- hexagonal copper(II) selenide: r2SCAN+rVV10 E_form -0.17 eV per atom; vs experiment: formation enthalpy -39.5 kJ/mol, or -0.2047 eV/atom (powder, 298.15 K, calorimetry)
- ordered Mg0.8Cd0.2S (I-4m2): r²SCAN magnetic moment 0.00 μB per atom
- InSbSe3 (P21/m): r2SCAN+rVV10 mean atomic volume 26.4 Å³ per atom
- MgVMo3N6 (P6322), (0001) surface: GGA-PBEsol WF 3.18 eV
- Mn2PdGa8(100) surface (P4/mmm): r²SCAN surface energy σ 1.17 J m-2
- Ti2TaVN6 (P2221): r²SCAN E_form -1.32 eV per atom
- Cu3Ru2Ta2O12 (Pn-3): r2SCAN+U E_form -1.81 eV per atom
- CsLiFeCrV2O9 (P21/m): HSE06 theoretical minimum vertical gap between the valence and conduction bands 2.84 eV
- Zn2WO5 (C2): r²SCAN E_form -1.98 eV per atom
- kyanite (Al2SiO5) (P-1): r²SCAN theoretical density 3.67 g/cm³, ΔE vs. competing phases -6 meV atom⁻¹, cohesive energy Ec 6.46 eV per atom; vs experiment: density 3.62 g/cm³ (kyanite, specific gravity)
- Co2PdSn2 (I4/mmm): r²SCAN E_form 0.10 eV per atom
- Mn5Ge3C (P63/mcm): r²SCAN theoretical density 7.49 g/cm³, ΔE vs. competing phases 91 meV atom⁻¹, cohesive energy Ec 4.01 eV per atom, density of states at the Fermi energy 0.35 per eV per atom
- Li2VO2F (lithium vanadium oxyfluoride) (Cmcm): r2SCAN+U magnetic moment 0.00 μB per atom
- Mo3Bi (Pmma): r2SCAN+rVV10 theoretical density 10.30 g/cm³, ΔE vs. competing phases 42 meV atom⁻¹, cohesive energy Ec 5.10 eV per atom, density of states at the Fermi energy 0.53 per eV per atom
- HfFeCu2 (P1): r²SCAN (remark: the magnetic order is undecided) magnetic moment 0.46 μB per atom
- ZrMn2Pd3(20-21) surface (P-3m1): r²SCAN surface energy σ 1.54 J m-2
- Ni3GaP3 (P63/mmc): r2SCAN+rVV10 theoretical density 6.06 g/cm³, ΔE vs. competing phases 303 meV atom⁻¹, cohesive energy Ec 4.27 eV per atom, density of states at the Fermi energy 0.48 per eV per atom
- CoPd5Te4 (I222): r²SCAN shear elastic modulus 30 GPa, Young's modulus 82 GPa
- Mn4Ni3Al(100) surface (Imm2): r²SCAN surface energy σ 1.95 J m-2
- MoOCl2 (molybdenum oxydichloride) (C2/m): r2SCAN+rVV10 (remark: the magnetic order is undecided) maximum local magnetic moment 0.34 μB, μ_0M_s 0.00 T, absolute value of the spin polarization at EF 0.00 %, energetic preference for ferromagnetism over the lowest-lying alternative ordering -4 meV per magnetic atom
- Sr2Sc2Se5 (C2/c): r²SCAN magnetic moment 0.00 μB per atom
- Mn3AlAs3 (Cm): r²SCAN (remark: the magnetic order is undecided) maximum local magnetic moment 4.17 μB, μ_0M_s 0.39 T, energetic preference for ferromagnetism over the lowest-lying alternative ordering -305 meV per magnetic atom
- PtIn2Se5 (I41): r2SCAN+rVV10 mean atomic volume 25.6 Å³ per atom
- ScNi3 (Pm-3m): r2SCAN+rVV10 magnetic moment 0.15 μB per atom
- ZrNb2O7 (P212121): r2SCAN+rVV10 theoretical density 6.35 g/cm³, ΔE vs. competing phases 6 meV atom⁻¹, cohesive energy Ec 7.13 eV per atom
- CuNiCoSnS4 (I-4): r2SCAN+rVV10 ΔE vs. competing phases 77 meV atom⁻¹
- Be4Te3Se (P-4m2): r²SCAN mean atomic volume 21.2 Å³ per atom
- YIrC2 (Amm2): the RPA on formation and cohesion (on r2SCAN's orbitals) ACFDT-RPA formation energy -0.34 eV per atom, RPA cohesive energy 6.78 eV per atom
- MgAu2Al (Fm-3m): r²SCAN upper band edge of the filled d manifold -4.04 eV
- Pb7C2 (Pmma): r²SCAN magnetic moment 0.00 μB per atom
- InHfPSe6 (P-1): r2SCAN+rVV10 E_form -0.68 eV per atom
- CaPd6TiSe2S6 (R-3): r²SCAN theoretical density 6.07 g/cm³, ΔE vs. competing phases 92 meV atom⁻¹, cohesive energy Ec 4.16 eV per atom, density of states at the Fermi energy 0.31 per eV per atom